DFT results

Calculations on Hf2TaC3 (I4/mmm) with PBE yield a lattice constant a of 3.244 Å, a lattice constant c of 13.73 Å, a density of 13.19 g/cm³ and a mean distance to the nearest neighbour of 2.263 Å.
With rev-vdW-DF2, we obtain for AlBNP (P3m1) a volume of 13.2 Å³/atom.
With PBE, we obtain for W2CdZnO8 (P2) (uniaxial strain ∥ [100]: +0.8%) a calculated smallest direct gap of 3.000 eV.
With LDA, we obtain for ScGaN2 (P4/mmm) a formation energy of -1.24 eV/atom.
Calculations on HfSiC2 (P3m1) with PBE yield a volume of 13.1 Å³/atom.
Calculations on LaPtSn (P-62m) with PBE (remark: doubtful) yield a density of states within about 0.2 eV of the Fermi level of 0.316 states/eV per atom.
With PBE+D3(BJ), we obtain for w-AlN (ε = -2.4% along [11-20], all other strain components zero) a mean electron effective mass of 0.37 m_e.
Calculations on Fe3Mn (Pm-3m) (biaxial ε_∥ = +0.5%, (001) plane) with r2SCAN (remark: doubtful) yield a density of states within about 0.2 eV of the Fermi level of 1.480 states/eV per atom and a mean Fermi velocity of 2.898 10⁵ m/s.
With PET-OMat-S (machine-learned potential), we obtain for GeSiCSn (P3m1) a volume of 18.0 Å³/atom.
Calculations on tetragonal perovskite RuSrO3 (I4/mcm) (uniaxial strain ∥ [100]: +1.5%) with PET-OMat-S (machine-learned potential) yield a volume of 12.5 Å³/atom. When unstrained RuSrO3 (Pnma) is measured, the volume is 12.08 Å³/atom (diffraction).
With r2SCAN, we obtain for TaNbW2O8 (Pm) (+3% uniaxial strain along [001]) a density of states within about 0.4 eV of the Fermi level of 0.356 states/eV per atom, an energy relative to the unstrained cell of 6.214 meV/atom and a uniaxial stress, positive in tension of 6.193 GPa.
With PBEsol, we obtain for Co2RhIr (Cm) a lattice constant a of 8.580 Å, a lattice constant b of 2.623 Å, a lattice constant c of 4.400 Å, a density of 14.11 g/cm³, a mean distance to the nearest neighbour of 2.523 Å and a β of the conventional cell of 100.9 °.
Calculations on CrMoO6 (Amm2) with PBE0 yield a calculated band gap of 3.39 eV.
Calculations on AlInO3 (Cm) with SCAN yield a mean electron effective mass of 0.29 m_e.
With SevenNet-0+D3(BJ) (machine-learned potential), we obtain for kyanite (Al2SiO5) (P-1) (+3% uniaxial strain along [001]) a volume of 9.4 Å³/atom. Experimentally, unstrained Al2SiO5 (P-1) has a volume of 9.13 Å³/atom (diffraction).
Calculations on HfSiO4 (Cmmm) with LDA yield a mean electron effective mass of 0.53 m_e.
Calculations on MnAu3 (Cmmm) with TPSS (remark: not the ground state) yield a net magnetic moment of 1.08 μB/atom.
Calculations on TiSi3O8 (Cmmm) (biaxial ε_∥ = -1.6%, (100) plane) with PBEsol yield a longest distance from Ti to its first shell of neighbours of 1.912 Å and a strain normal to the (100) plane of 0.731 %.
With PBE+D3(BJ), we obtain for NbSe2Br2 (C2/m) (+3.6% (001) biaxial strain, out-of-plane dimension fixed) (remark: doubtful) a static dielectric constant of 8.4.
With PBEsol, we obtain for PbSnSr2O6 (Pmm2) (using the Sr2SnTiO6 cell parameters) a calculated smallest direct gap of 2.207 eV.
With PBE, we obtain for Cs2PbSnBr6 (P4/mmm) (+1.2% biaxial strain in the (110) plane) a lattice constant a of 5.965 Å, a lattice constant c of 12.06 Å, a density of 4.146 g/cm³, a mean distance to the nearest neighbour of 3.218 Å, a shortest distance from Cs to its first shell of neighbours of 4.169 Å and a longest distance from Cs to its first shell of neighbours of 4.275 Å.
With PBEsol, we obtain for PtNi4Si3 (R3) a density of states within about 0.2 eV of the Fermi level of 0.489 states/eV per atom.
Calculations on AlSb (Pa-3) with LDA (remark: doubtful: the gap is so narrow that the bands may be crossed or inverted) yield a calculated smallest direct gap of 0.119 eV. As measured, AlSb (F-43m) has a smallest direct gap of 2.2 eV (Gamma-point gap).
With LDA, we obtain for ZnCd3Te2Se2 (Cmm2) a volume of 28.6 Å³/atom.